Simulation summary

LDA run on NiAl5 (100) surface (C2/m), slab thickness = 20.0 Å finished: work function = 4.17 eV
PET-OMat-S (machine-learned potential) run on Ta2NbRu3 (P4/mmm) finished: VRH shear modulus G = 71.58 GPa, modulus of elasticity (Hill average) = 194.0 GPa, elastic stiffness c11 = 330.7 GPa, elastic stiffness c12 = 146.4 GPa, elastic stiffness c13 = 188.3 GPa, elastic stiffness c33 = 303.1 GPa
HSE03 run on diamond-cubic Ge (111) surface (Fd-3m), H-passivated thin film, t = 6.7 Å finished: calculated lowest direct bandgap = 1.091 eV
r2SCAN run on TaNb2N3 (Amm2) finished: density of states within about 0.4 eV of the Fermi energy = 0.108 states/eV per atom
r2SCAN run on NaS2 (I-42d), substitutional selenium impurity at the sulfur site (Se_S) (4-fold site), 1/16 substitution finished: calculated largest gap near EF = 2.199 eV, calculated ε(lowest unoccupied) − ε(highest occupied) = 2.199 eV
PBEsol run on InGa2As3 (Cm), neutral gallium on the indium site (Ga_In), biaxial ε∥ = +0.8% in (10-10) ({211} in cubic indices), 24 atoms/cell, μi from the pure elements finished: E_f = -0.29 eV
MACE-MPA-0 (machine-learned potential) run on ordered In0.5Al1.5O3 (R3) finished: ΔEf = -2.75 eV/atom
PBEsol run on ordered Sn0.5Ge0.5 (0001) surface (P-6m2), H-passivated thin film, t = 21.6 Å (remark: doubtful: it includes the strain energy of another functional's geometry) finished: γ (relative to bulk and molecular H2) = 0.406 J m-2
PBEsol run on YScTaNbO8 (P2) finished: theoretical density = 6.206 g/cm^3, average nearest-neighbor distance ⟨dNN⟩ = 1.958 Å, lattice parameter along the a axis = 4.973 Å, lattice constant b = 5.596 Å, length of lattice vector c = 5.163 Å, β (conventional cell) = 93.81 degrees
PBEsol run on Co5Ni (001) surface (P2/m), slab thickness = 6.0 Å finished: density of states within about 0.2 eV of the Fermi energy = 1.417 states/eV per atom, spin polarization around the Fermi energy = -79.93 %, maximum local spin moment = 1.723 Bohr magnetons
revPBE run on LiInAsCl (11-20) surface (R3m), slab thickness = 6.3 Å finished: E_vac − E_CBM = 3.84 eV
PBEsol run on TiSnO4 (010) surface (Cmmm), slab thickness = 10.1 Å finished: E_vac − E_VBM = 7.18 eV
PBEsol run on NbMoC2 (P-3m1), neutral carbon interstitial (C_i), 36 atoms per supercell finished: density of states within about 0.4 eV of the Fermi energy = 0.499 states/eV per atom
PET-OMat-S (machine-learned potential) run on ordered Sb2Se0.5Te2.5 (C2/m), atomically thin sheet, 1-layer slab (remark: doubtful: it includes the strain energy of another functional's geometry) finished: ΔEf = -0.16 eV/atom
PBE run on Al2O3 (R3m), substitutional nitrogen impurity at the oxygen site (N_O) (site 2 of 3), doped with 16.7% nitrogen and biaxially strained by -2% in the (0001) plane finished: lattice parameter along the a axis = 2.980 Å, average nearest-neighbor distance at the 4-coordinate dopant site = 2.058 Å
PET-OMAD-S (machine-learned potential) run on ordered Si0.5Ge0.5 (Cm), substitutional gallium impurity at the silicon site (Ga_Si) (site 4 of 5), 1/15 substitution finished: substitution energy E_sub = 0.22 eV
HSE06@PBE run on Al2CS (11-20) surface (R3m), slab thickness = 6.9 Å finished: E_vac − E_VBM = 5.42 eV
PET-OMAD-S (machine-learned potential) run on ordered InAs0.6Sb0.4 (I-4m2) finished: B0 = 47 GPa
LAK run on ordered BiBr1.5Cl1.5, atomically thin sheet finished: calculated energy gap = 3.67 eV
PBE run on Nb2WCN2 (010) surface (Amm2), slab thickness = 8.8 Å (remark: doubtful: it includes the strain energy of another functional's geometry) finished: surface energy per unit area = 2.88 J m-2
PBE+D3(BJ) run on ordered Ba0.5Sr0.5FCl (Imma) finished: directional harmonic mean hole mass ⟨1/mh*⟩⁻¹ = 1.526 m_0
PBEsol run on PtCuO2 (Pmna), (110) surface, 9.9 Å film finished: average nearest-neighbor distance ⟨dNN⟩ = 1.934 Å, film thickness (nucleus to nucleus) = 8.136 Å, smallest interatomic separation = 1.847 Å
HSE06 run on MgGeO3 (C2/m) finished: calculated energy gap = 4.55 eV; vs observed: MgGeO3 (Pbca): optical gap 5.68 eV (polycrystal, 295 K, diffuse reflectance)
PBEsol run on bcc Fe (001) surface, slab thickness = 8.5 Å finished: net magnetic moment μ = 2.48 μB/atom